First-principles data

Task: estimate the PET-OMAD-S (machine-learned potential) result for In6GaAlP8 in Pm.
Answer: volume 24.1 Å³ per atom

Experiment gives unstrained NiO (Fm-3m) a volume of 9.11 Å³/atom (diffraction).
Q: What does GGA-PBE give for NiO (nickelous oxide) in Fm-3m ((001) biaxial strain, ε = +1.2%) (remark: not the ground state; doubtful)?
A: The volume is 9.2 Å³ per atom.

Task: estimate the rigid-ion Morse (force field) result for ordered Sn0.5Si0.5O2 in I41md ((001) biaxial strain, ε = +1.2%).
Answer: volume 10.4 Å³ per atom

Q: What does SCAN give for LaB5C in P4mm?
A: The D(E_F) is 0.195 states/eV per atom.

Q: What does PET-OMat-S (machine-learned potential) give for LaYH6O6 in P-6 ((0001) biaxial strain, ε = -1.2%)?
A: The energy difference ΔE with respect to the unstrained lattice is 0.817 meV atom⁻¹ and the mean in-plane stress (negative in compression) is -1.179 GPa.

Task: estimate the SevenNet-0+D3(BJ) (machine-learned potential) result for SrPbHf2O6 in P4/mmm.
Answer: minimum optical phonon frequency ω_min at the Γ point (imaginary modes negative) -95.39 1/cm

Q: What does GGA-PBE give for Pd3Zn3Al2 in Pmm2 (at 6 GPa)?
A: The lattice constant a is 4.203 Å, the b is 5.575 Å, the c lattice constant is 4.825 Å, the density ρ is 8.363 g/cc, the mean nearest-neighbour (NN) spacing is 2.640 Å and the d_min(Pd–first shell) is 2.637 Å.

Task: estimate the PET-OMAD-S (machine-learned potential) result for zinc-blende aluminum monophosphide in F-43m ((001) biaxial strain, ε = +1.5%).
Answer: minimum optical phonon frequency ω_min at the Γ point (imaginary modes negative) 422.0 1/cm